Formula	Symmetry	Case	experiment	Theory	Remark	Result
TaS2	-	ultrathin sheet, uniaxial strain ε_yy = +1.2%, y in-plane and ⊥ shortest lattice vector	-	LDA	-	calculated energy band gap 0.00 eV
Sr2Pt4Si3	I-4m2	-	-	LDA	-	mean density of states in a window of roughly ±0.2 eV centred on E_F 0.548 states/eV per atom
Mg6AgGa2	P-62m, #189	-	-	HISS	-	volume 20.0 Å³/atom
Ga3PAs2	Immm, #71	at the lattice parameters of In3PAs2	-	r²SCAN-L	-	mean density of states in a window of roughly ±0.2 eV centred on E_F 0.647 states/eV per atom
Ti4NbMoNi2	P4/mmm	-	-	HSE06	-	mean density of states in a window of roughly ±0.2 eV centred on E_F 0.684 states/eV per atom; Hill-averaged shear modulus G_H 52.63 GPa; Young's modulus E in the Hill approximation 142.5 GPa; stiffness matrix element C11 250.8 GPa; stiffness matrix element C12 136.1 GPa; stiffness matrix element C13 106.7 GPa
orthorhombic CaVO3	Pnma	-	-	PBEsol+DMFT	-	largest long-lived d-shell local moment in the paramagnetic state 0.443 μB; largest instantaneous d-shell magnetic moment 1.575 μB; m*/m_band 1.702
C3H9ClSi	P2_1/m, #11	+2% (100) biaxial strain	-	r²SCAN+D3(BJ)	-	calculated min. direct gap 6.429 eV
Ag3AsO4	R3c, #161	under uniaxial strain of -0.5% in the [11-20] direction	unstrained Ag3AsO4 (P-43n): volume 14.31 Å³/atom (diffraction)	PBEsol	-	volume 14.2 Å³/atom
RbHg2ScTe4	I222, #23	+0.75% [010]/[100] shear strain	-	r²SCAN	-	calculated energy band gap 1.51 eV
MoS3	P6_3, #173	-	-	PBEsol	doubtful: the gap is so narrow that the bands may be inverted	effective mass of electrons 0.45 m_0
ZrVS2Se2	P-6m2	-	-	rMS-RPBEl	-	mean density of states in a window of roughly ±0.2 eV centred on E_F 0.202 states/eV per atom; DOS spin polarization near E_F 54.37 %; largest on-site spin moment 1.257 μB
CdTiTeO6	P-31m, #162	-	-	r²SCAN	-	mean density of states in a window of roughly ±0.4 eV centred on E_F 0.390 states/eV per atom; relative energy E_rel (reference: P312 ordering) 215.7 meV atom⁻¹